Calculated properties

Formula  Symmetry  Case  Theory  Remark  Result  experimental value
CoSi$_{2}$TaTi  I$\bar{4}$m2  -  SevenNet-0 (machine-learned potential)  -  volume per atom 15.0 Å3/atom  -
chalcopyrite silver aluminum selenide  I$\bar{4}$2d  -0.8% uniaxial strain along [110]  r2SCAN0  -  theoretical E$_{gap}$ 3.29 eV  unstrained AgAlSe2 (chalcopyrite, I-42d): band gap = 2.55 eV
ordered ZrS$_{0.5}$Se$_{1.25}$Te$_{0.25}$  P3m1  -  r2SCAN+D3(BJ)  -  near-Fermi-level density of states (DOS, window half-width ≈ 0.4 eV) 0.203 states/eV per atom  -
SrCu2O2  I41/amd  +2.25% uniaxial strain along [110]  HSEsol  -  theoretical E$_{gap}$ 3.11 eV  unstrained SrCu2O2 (tetragonal, I41/amd): optical gap = 3.3 eV (direct, approximate)
CrCsTe$_{2}$  R3m  at 2 GPa  SCAN  -  theoretical E$_{gap}$ 0.73 eV  -
F$_{9}$GaSc$_{2}$  P$\bar{3}$m1  -1.2% uniaxial strain along [0001]  HSE06  -  theoretical E$_{gap}$ 9.05 eV  -
FH$_{5}$Rb$_{2}$Sn  I4mm  -  AM05  -  volume per atom 18.0 Å3/atom  -
Cd$_{3}$S$_{2}$Se  P6$_{3}$mc  at 2 GPa  r2SCAN  -  lattice parameter a 4.178 Å; unit-cell parameter c 20.43 Å; density ρ 5.164 g/cm3; average nearest-neighbor distance ⟨d$_{NN}$⟩ 2.540 Å; Cd-site bond length averaged over the 4 nearest neighbours 2.558 Å  -
Au$_{3}$Br$_{6}$ClI$_{2}$  C2/m  -  PBEsol  without LO-TO splitting  maximum zone-center phonon frequency (no LO-TO splitting) 189 cm^-1  -
Co$_{3}$Fe$_{3}$Pt$_{2}$  Fmmm  -1.5% biaxial strain in the (010) plane  HSE06  -  theoretical E$_{gap}$ 0.00 eV  -
AlMgTe$_{4}$Tl  I$\bar{4}$  -  mTASK  -  theoretical minimum direct energy gap 1.455 eV  -
Ga$_{4}$HgInSe$_{8}$  P$\bar{4}$2m  +1% biaxial strain in the (001) plane  PBEsol  -  near-Fermi-level density of states (DOS, window half-width ≈ 0.4 eV) 0.279 states/eV per atom  -
Mg2InBi5  I4/mmm  -  PET-OMat-S (machine-learned potential)  doubtful: it relaxed to a cell whose proportions differ from the given one's by over 8%; without LO-TO splitting  maximum zone-center phonon frequency (no LO-TO splitting) 112 cm^-1  -
Ti$_{2}$O$_{3}$ (titanium(III) oxide)  Ia$\bar{3}$  -  PBEsol  -  volume per atom 10.5 Å3/atom  Ti2O3 (R-3c): volume = 10.44 Å³/atom (diffraction)
FePdPt$_{4}$Sb  P4/mmm  -  PBEsol  -  volume per atom 16.3 Å3/atom  -
Co$_{8}$Hf  I4/mmm  -  r2SCAN  -  density ρ 10.20 g/cm3; average nearest-neighbor distance ⟨d$_{NN}$⟩ 2.394 Å; lattice parameter a 7.695 Å; unit-cell parameter c 3.575 Å; Co-site bond length averaged over the 12 nearest neighbours 2.543 Å  -
TiMoTaC3  P3m1  at 12 GPa  MS2  -  near-Fermi-level density of states (DOS, window half-width ≈ 0.2 eV) 0.377 states/eV per atom  -
GaInO$_{6}$ScTi  R3  -  r2SCAN  -  volume per atom 11.2 Å3/atom  -
LaYSi2O7  C2/c  C2 order with 33% unlike pairs  WC  doubtful: it includes the strain energy of another functional's geometry  heat of formation -3.23 eV per atom  -
Al$_{2}$Ga$_{4}$PSb$_{5}$  R3  -1.5% biaxial strain in the (10-10) plane  SevenNet-0 (machine-learned potential)  -  volume per atom 28.1 Å3/atom  -
HgGeS  C2/m  on the lattice of HgGeSe  PBEsol  -  average nearest-neighbor distance ⟨d$_{NN}$⟩ 2.630 Å; S-site bond length averaged over the 5 nearest neighbours 2.723 Å  -
V4Al  Fmmm  -  PBEsol  -  near-Fermi-level density of states (DOS, window half-width ≈ 0.2 eV) 1.348 states/eV per atom  -
SrZrSe$_{3}$ (strontium zirconium selenide)  Pnma  +1% uniaxial strain along [001]  PBEsol  doubtful: the gap is so narrow that the bands may be inverted  hole eff. mass (directional harmonic avg.) 0.564 m0  -
Hg$_{2}$Pb$_{2}$Se$_{5}$Sn  R3m  -  AM05  -  theoretical E$_{gap}$ 0.00 eV  -
LiSe$_{2}$V  R3m  +0.75% biaxial strain in the (0001) plane  PBEsol  doubtful  effective mass of electrons 1.08 m0  -
MgCo4Ga3  P4/mmm  -  MACE-MPA-0 (machine-learned potential)  -  volume per atom 12.3 Å3/atom  -
Fe$_{2}$RuSc$_{3}$Si$_{3}$  Amm2  -  PBEsol  -  longest Sc–neighbour distance in the first coordination sphere 2.924 Å  -
MoReIrGe  F-43m  on the lattice of MoMnIrGe  OFR2  -  near-Fermi-level density of states (DOS, window half-width ≈ 0.2 eV) 0.956 states/eV per atom; ⟨v$_{F}$⟩ 2.930 10⁵ m/s  -
TlAsP2O6  P21  -  HSE06  -  theoretical minimum direct energy gap 4.835 eV  -
Cu2FeMgN  P4/mmm  -  r2SCAN  -  volume per atom 12.1 Å3/atom  -
Ca$_{2}$Ga$_{3}$LaPdPt$_{2}$  Amm2  -  optPBE-vdW  doubtful: it relaxed to a cell whose proportions differ from the given one's by over 8%  volume per atom 21.2 Å3/atom  -
Ag$_{5}$Au$_{3}$  P4/mmm  -  AM05  -  near-Fermi-level density of states (DOS, window half-width ≈ 0.2 eV) 0.251 states/eV per atom  -